Calculated properties

With G₀W₀@r²SCAN, we obtain for zirconium triselenide (No. 11) (r2SCAN+rVV10 optimized structure) a calculated lowest direct bandgap of 1.61 eV.

Calculations on delta-cesium lead iodide (No. 62) with B3LYP yield a calculated lowest direct bandgap of 3.68 eV.

With QSGW with the vertex, we obtain for KSbSe2 (No. 2) (r2SCAN+rVV10 optimized structure) a calculated lowest direct bandgap of 2.61 eV.

Calculations on Ba3InS4Cl (No. 140) with r²SCANh yield a calculated lowest direct bandgap of 4.03 eV.

As measured, AgGaS2 (I-42d) has a band gap of 2.69 eV (chalcopyrite, 300 K, direct). Calculations on chalcopyrite silver gallium sulfide (No. 122) (at the r2SCAN geometry) with DD-RSH-CAM with spin-orbit coupling yield a calculated lowest direct bandgap of 2.79 eV.

In the lab, Y3Ga5O12 (Ia-3d) shows an optical gap of 5.5 eV (295 K, absorption onset). Calculations on Y3Ga5O12 (Ia-3d) (on the r2SCAN structure) with HISS yield a calculated lowest direct bandgap of 6.36 eV.

Experiment gives NiWO4 (P2/c) a smallest direct gap of 3.0 eV (nanostructure, UV-Vis-NIR absorbance). With PBE+U, we obtain for NiWO4 (P2/c) a calculated lowest direct bandgap of 3.25 eV.

Experiment gives K2Ti6O13 (C2/m) a band gap of 3.5 eV (powder). Calculations on jeppeite (potassium hexatitanate) with GGA-PBE yield a calculated lowest direct bandgap of 2.93 eV.

Measurements on LiTaO3 (R3c) find a smallest direct gap of 4.9 eV (298 K). With B3LYP, we obtain for ferroelectric LiTaO3 (R3c) a calculated lowest direct bandgap of 5.64 eV.

Calculations on CaTe2O5 (No. 14) with r²SCAN0 yield a calculated lowest direct bandgap of 5.97 eV.

With LC-ωPBE, we obtain for Sr2(VO)3(SeO3)5 (No. 62) (cell and ions relaxed in r2SCAN+U) a calculated lowest direct bandgap of 9.87 eV.

In the lab, IrS2 (Pnma) shows a band gap of 0.9 eV (powder, 300 K, optical absorption). With GGA-PBEsol, we obtain for iridium disulfide (No. 62) a calculated lowest direct bandgap of 0.61 eV.

Measurements on PbS (Fm-3m) find a smallest direct gap of 0.41 eV (rocksalt, 300 K, direct). Calculations on galena (lead sulfide) (r2SCAN+rVV10 optimized structure) with CAM-B3LYP yield a calculated lowest direct bandgap of 3.13 eV.

With HSEsol, we obtain for pyrochlore yttrium dititanate a calculated lowest direct bandgap of 4.57 eV.

When NiI2 (P-3m1) is measured, the band gap is 1.65 eV (film, 1 layer, 5 K, scanning tunnelling spectroscopy). With RPBE, we obtain for CdCl2-type nickel iodide a calculated lowest direct bandgap of 0.72 eV.

Experimentally, CuNb3O8 (P21/c) has a smallest direct gap of 1.45 eV (powder, optical absorption edge). With an optimally tuned hybrid with spin-orbit coupling, we obtain for CuNb3O8 (No. 14) (at the r2SCAN geometry) a calculated lowest direct bandgap of 2.05 eV.